{"compound": "CaCdPF", "space_group": "P4/nmm", "method": "r2SCAN0", "calculated direct gap Eg,dir [eV]": 2.882}
{"compound": "ZrCoAs", "space_group": "F-43m", "method": "GW (G0W0@PBEsol)", "calculated direct gap Eg,dir [eV]": 2.050}
{"compound": "SiSn", "space_group": "P63mc", "method": "HSE06@PBE", "calculated direct gap Eg,dir [eV]": 0.957}
{"compound": "W2Mo2SeTe7", "space_group": "P3m1", "method": "HSE06@PBE", "calculated direct gap Eg,dir [eV]": 1.262}
{"compound": "2H-tungsten telluride", "space_group": "P63/mmc", "method": "GW (G0W0@PBE)", "calculated direct gap Eg,dir [eV]": 1.394}
{"compound": "K2CaC2O6", "space_group": "R-3m", "system": "(0001) biaxial strain, ε∥ = +3%, ε⊥ = 0", "method": "r²SCAN", "calculated direct gap Eg,dir [eV]": 4.908}
{"compound": "Cs2NaCl3", "space_group": "P-3m1", "method": "RPBE+D3", "calculated direct gap Eg,dir [eV]": 4.725}
{"compound": "2H-silicon carbide", "space_group": "P63mc", "system": "uniaxial strain ∥ [1-100]: +1.2%", "method": "HSE06@PBE", "calculated direct gap Eg,dir [eV]": 4.970, "experiment": "unstrained SiC (cubic, F-43m): smallest direct gap 6.0 eV (300 K)"}
{"compound": "NaYS2 (sodium yttrium sulfide)", "space_group": "R-3m", "method": "PBE", "calculated direct gap Eg,dir [eV]": 3.105}
{"compound": "LaY5O9", "space_group": "Cm", "system": "under biaxial strain of +1.6% in the (001) plane", "method": "HSE06@PBE", "calculated direct gap Eg,dir [eV]": 5.729}
{"compound": "B4 magnesium sulphide", "system": "(0001) biaxial strain, ε∥ = +1.6%, ε⊥ = 0", "method": "PBE0@PBE", "calculated direct gap Eg,dir [eV]": 4.964}
{"compound": "SiO2 (silicon dioxide)", "space_group": "P3221", "system": "P = 9 GPa", "method": "HSE06", "calculated direct gap Eg,dir [eV]": 8.399, "experiment": "SiO2 (P42/mnm) at ambient pressure: optical gap 8.75 eV (single crystal, 290 K, optical absorption threshold)"}
{"compound": "MgZn5O6", "space_group": "P3m1", "system": "under biaxial strain of +2% in the (0001) plane", "method": "HSE06@PBE", "calculated direct gap Eg,dir [eV]": 2.797}
{"compound": "PbZrO2Se", "space_group": "P4/mmm", "method": "HSE06", "calculated direct gap Eg,dir [eV]": 1.628}
{"compound": "Ag5PS4Cl2", "space_group": "Amm2", "system": "+3.38% shear, axes [001] and [100]", "method": "PBE+D3(BJ)", "calculated direct gap Eg,dir [eV]": 1.639}
{"compound": "wurtzite gallium(III) phosphide", "space_group": "P63mc", "system": "under biaxial strain of -1% in the (0001) plane", "method": "TASK", "calculated direct gap Eg,dir [eV]": 2.417, "experiment": "GaP (P63mc): band gap 2.19 eV (nanostructure, film, 10 K, photoluminescence excitation)"}
{"compound": "BaSrTi2O6 (BST50)", "space_group": "Cm", "method": "PBEsol", "calculated direct gap Eg,dir [eV]": 2.337, "experiment": "BaSrTi2O6 (alloy, Pm-3m): smallest direct gap 3.96 eV (film, optical transmittance)"}
{"compound": "Ba3BPO3", "space_group": "P63/mmc", "system": "under biaxial strain of +2% in the (0001) plane", "method": "HSE06@PBE", "calculated direct gap Eg,dir [eV]": 2.430}
{"compound": "rhombohedral KNbO3", "space_group": "R3m", "method": "HSE06@PBE", "calculated direct gap Eg,dir [eV]": 5.177}
{"compound": "ZrSi2O6", "space_group": "C222", "system": "P = 3 GPa", "method": "HSE06@PBE", "calculated direct gap Eg,dir [eV]": 7.072}
{"compound": "Sc3InN4", "space_group": "Cmmm", "system": "-2.4% biaxial strain in the (001) plane", "method": "PBE", "calculated direct gap Eg,dir [eV]": 0.633}
{"compound": "GeSiO4", "space_group": "Fmmm", "system": "P = 6 GPa", "method": "PBE+D3", "calculated direct gap Eg,dir [eV]": 4.062}
{"compound": "SnSiO4", "space_group": "P-3m1", "system": "at the lattice parameters of GeSiO4", "method": "HSE06", "calculated direct gap Eg,dir [eV]": 4.849}
{"compound": "NaHNb2O6", "space_group": "R3", "method": "HSE06@PBE", "calculated direct gap Eg,dir [eV]": 4.758}